Simulation summary

MgZn2-type ZrOs₂ by PBEsol → density of electronic states g(E) within roughly 0.4 eV on either side of the Fermi level 0.891 states/eV per atom
trigonal Sn₂PbSeTe₂ [P3m1, No. 156], neutral Pb on the Sn site (PbSn) (next to 6 Te), 24-atom cell, from the pure elements by PET-OMAD-S (machine-learned potential) → formation enthalpy -0.1 eV
rhombohedral ZrSiC₂ [R3m, No. 160], under +3.6% of biaxial strain in the (0001) plane (on the ordered crystal's own axes) by PBEsol → theoretical largest energy gap near the Fermi level 1.146 eV, theoretical E_LUMO − E_HOMO 1.146 eV
tetragonal NbMo(110) surface [I4₁/amd, No. 141], 6.7 Å film by PET-OMat-S (machine-learned potential) → surface energy γ 2.5 J m⁻²
rhombohedral InGaS₃(112̄0) surface [R3c, No. 161], 6.4 Å film by PBEsol → VBM depth below vacuum 6.3 eV
Pd2SiGe [P21] by PBE → density of electronic states g(E) within roughly 0.2 eV on either side of the Fermi level 0.306 states/eV per atom
monoclinic Li₃Al₂GaS₆ [C2, No. 5] by PBE+D3(BJ) → mean Al–neighbor distance (4 nearest neighbors) 2.310 Å, mean Ga–neighbor distance (4 nearest neighbors) 2.352 Å
rhombohedral B₂NP(112̄0) surface [R3m, No. 160], 5.8 Å film by PBE → conduction band minimum below the vacuum level 4.2 eV
tetragonal CuSnO₂ [P4mm, No. 99] by PBE+D3(BJ) → average volume per atom 15 Å³ per atom
orthorhombic TiO₂ (titanium(IV) oxide) [Pnma, No. 62], (001) slab, 9.0 Å film by PBEsol+U → VBM depth below vacuum 6.2 eV; vs experimental value: TiO2 (P42/mnm): ionisation energy 7.36 eV (single crystal, (001) face, photoelectron spectroscopy)
orthorhombic SnSi₂CGe₂ [Imm2, No. 44] by PET-OMat-S (machine-learned potential) → G_Hill 55.03 GPa, Young's modulus (Voigt–Reuss–Hill average) 135.5 GPa, Poisson's ratio (Voigt–Reuss–Hill average) 0.231, empirically estimated Vickers hardness 8.309 GPa, longitudinal acoustic velocity (polycrystalline average) 5.783 km/s, transverse sound velocity vt of the polycrystalline aggregate 3.420 km/s
rhombohedral PtHg₂GaPb₂(112̄0) surface [R3̄m, No. 166], 4.7 Å film by r2SCAN → work function 3.9 eV
In5As2Sb3 [I-4m2] by PET-OMAD-S (machine-learned potential) → wavenumber of the lowest-lying optical phonon at the Brillouin zone centre (negative if imaginary) 35.78 cm-1
tetragonal CeNi₂SiGe(100) surface [I4mm, No. 107], 8.2 Å film by r2SCAN (remark: doubtful: it includes the strain energy of another functional's geometry) → surface energy γ 1.7 J m⁻²
tetragonal TiCoNiAl(110) surface [P4mm, No. 99], 4.1 Å film by PBE → work function 4.1 eV
triclinic SnSeS [P1, No. 1], sheet, 1 layer by PBE+D3(BJ) (remark: doubtful) → VBM depth below vacuum 6.3 eV